First-principles data

Q: What does LDA give for Ga2Se3 in Cmc21?
A: The average volume per atom is 22.5 Å³/atom.
Experiment gives Ga2Se3 (Cc) a volume of 24.56 Å³/atom (diffraction).

Q: What does r2SCAN give for trigonal EuMn2Sb2 in P3m1?
A: The average volume per atom is 27.2 Å³/atom.
When EuMn2Sb2 (P-3m1) is measured, the volume is 27.71 Å³/atom (diffraction).

Q: What does HSE06+D3 give for rhombohedral MgTe in R-3m?
A: The average volume per atom is 32.9 Å³/atom.
In experiments on MgTe (P63mc), the volume is 33.00 Å³/atom (diffraction).

Task: estimate the PBEsol result for tetragonal V3Mn2Co in P4/mmm.
Answer: average volume per atom 11.5 Å³/atom

Q: What does r2SCAN give for tetragonal LaMo5 in P4/mmm?
A: The average volume per atom is 18.1 Å³/atom.

Q: What does PBE0 give for Ag2GeTe2S in Cmc21?
A: The average volume per atom is 28.1 Å³/atom.

Task: estimate the LDA+U result for rhombohedral PbMgC2O6 in R-3.
Answer: average volume per atom 11.1 Å³/atom

Q: What does r2SCAN+SOC give for AuCu I?
A: The average volume per atom is 14.4 Å³/atom.
As measured, it has a volume of 14.39 Å³/atom (diffraction).